DFT results

BEEF-vdW gives P substituting for S (next to 1 Pd and 2 Sn) in PdSnS4 (space group C2/m) (1 in 36) (remark: doubtful: the moment doesn't fit the electron count, so bands are partly filled on this k-mesh) a total magnetic moment per cell of 0.750 Bohr magnetons and a maximum local spin moment of 0.171 Bohr magnetons. HSE06 predicts that a neutral O vacancy defect (v_O) (site 2 of 3) in O₆Ti₂Zr (space group C2) (36-atom supercell) has a calculated maximum gap around the Fermi energy of 3.216 eV and a calculated gap between the highest occupied and lowest unoccupied levels of 2.279 eV. HSE06 gives the (010) surface of SnGeSeTe (space group R3m) (10.4 Å film) (remark: doubtful: it includes the strain energy of another functional's geometry) a surface energy σ of 0.26 J/m2. r²SCAN50 gives P substituting for O (next to 2 Ca and 4 Sr) in Sr3CaO4 (space group Pm-3m) (1 in 16) a calculated gap between the highest occupied and lowest unoccupied levels of 4.109 eV, a total magnetic moment per cell of 1 Bohr magnetons and a maximum local spin moment of 0.633 Bohr magnetons. MACE-MPA-0 (machine-learned potential) predicts that Pd₃TiV₅ (space group Fmm2) (remark: doubtful: it relaxed to a cell whose proportions differ from the given one's by over 8%) has an atomic volume of 14.5 Å^3/atom. r²SCAN+rVV10 predicts that Cu₂GeSSe₂ (space group Cmc2₁) has an atomic volume of 20.1 Å^3/atom. HSE06 gives BaFe2P2O8 (space group R-3) (remark: doubtful) a calculated maximum gap around the Fermi energy of 2.934 eV and a calculated gap between the highest occupied and lowest unoccupied levels of 2.934 eV. Experimentally, BaFe2P2O8 (R-3) has an optical gap of 1.5 eV (optical spectroscopy). TASK gives a (001) slab of Ge₃MgSr (space group Cmcm) (8.1 Å thick) (remark: doubtful) a work function Φ of 3.64 eV. LDA gives a (110) slab of ordered LaSe₀.₈S₀.₂ (space group I4/mmm) (6.0 Å thick) a mean density of states in a window of roughly ±0.2 eV centred on E_F of 0.433 states/eV per atom. HSE06 predicts that a (100) slab of B₂Ba₂CdO₆ (space group C2/m) (8.5 Å thick) has a calculated E_g (direct) of 4.080 eV. PBEsol gives Ca₂SeSiTe₃ (space group Amm2) an atomic volume of 31.5 Å^3/atom. PBEsol+DMFT gives a neutral K vacancy defect (v_K) in Fe₂KLaO₆ (space group P4/mmm) (40-atom supercell) a maximum long-time d-shell magnetic moment in the paramagnetic phase of 3.622 Bohr magnetons and a maximum instantaneous local moment of a d shell of 3.805 Bohr magnetons.